At the HSE12 level, Y5Sc3O4 (C2) shows a mean atomic volume of 18.4 A^3/atom. According to EAM (force field), TaAgAl (Imma) has a mean atomic volume of 17.4 A^3/atom. At the SevenNet-l3i5 (machine-learned potential) level, Al2Te3 (Imm2) shows a mean atomic volume of 33.4 A^3/atom. At the PBEsol level, W3Mo3Rh2 (P-4m2) shows a mean atomic volume of 15.0 A^3/atom. At the PBEsol level, Mg2Hf2Zr (I4/mmm) shows a mean atomic volume of 21.8 A^3/atom. As measured, RbVCl3 (P63/mmc) has a volume of 25.77 Å³/atom (diffraction). According to PBE0, RbVCl3 (P6_3/mmc) (remark: not the ground state) has a mean atomic volume of 27.5 A^3/atom. According to PET-MAD-S 1.6 (machine-learned potential), Sr2AuP (R-3m) has a mean atomic volume of 31.5 A^3/atom. According to optPBE-vdW, HgZn5Se6 (C222) has a mean atomic volume of 25.0 A^3/atom. According to LDA, ZrMoSe3Te (P3m1) (at 4 GPa) has a mean atomic volume of 20.5 A^3/atom. At the GFN1-xTB (tight binding) level, Ge2SiC (P-4m2) (+2.25% uniaxial strain along [110]) shows a mean atomic volume of 18.1 A^3/atom. According to r²SCAN+D3(BJ), SrBiAsO6 (P312) has a mean atomic volume of 14.1 A^3/atom. At the HISS level, YPd2Al3 (P6/mmm) (+3% biaxial strain in the (10-10) plane) shows a mean atomic volume of 18.1 A^3/atom. According to mBEEF, GaAl2Sb3 (I-4m2) has a mean atomic volume of 29.4 A^3/atom. At the HISS level, Ca3Zn2Ga (P4/mmm) ((100)-plane biaxial strain: +0.5%) shows a mean atomic volume of 25.5 A^3/atom. At the LDA level, ZnCdAl2I8 (P1) shows a mean atomic volume of 33.1 A^3/atom. At the r2SCAN level, SiGe (P-3m1) shows a mean atomic volume of 21.3 A^3/atom. In experiments on unstrained VRh3 (Pm-3m), the volume is 13.55 Å³/atom (diffraction). According to HSE06, VRh3 (Pm-3m) (+2.4% uniaxial strain parallel to [001]) has a mean atomic volume of 13.3 A^3/atom. At the HSE06 level, Ti3Pt2PdGa2Al (Amm2) shows a mean atomic volume of 15.4 A^3/atom. Experiment gives NiS (P63/mmc) a volume of 13.71 Å³/atom (300 K, diffraction). According to LDA, NiAs-type NiS has a mean atomic volume of 12.5 A^3/atom. According to PBEsol, Ba2BO3Cl (P-3m1) has a mean atomic volume of 19.4 A^3/atom. According to MACE-MPA-0+D3(BJ) (machine-learned potential), BeCd3S4 (P-43m) ((001)-plane biaxial strain: +0.5%) has a mean atomic volume of 21.8 A^3/atom. According to PBEsol, ZrTiPd (P4/nmm) ((001)-plane biaxial strain: -0.8%) has a mean atomic volume of 17.4 A^3/atom. At the vdW-DF-cx level, KLiS (P4/nmm) shows a mean atomic volume of 21.6 A^3/atom. At the optB86b-vdW level, YNb2B6 (P6/mmm) shows a mean atomic volume of 10.0 A^3/atom.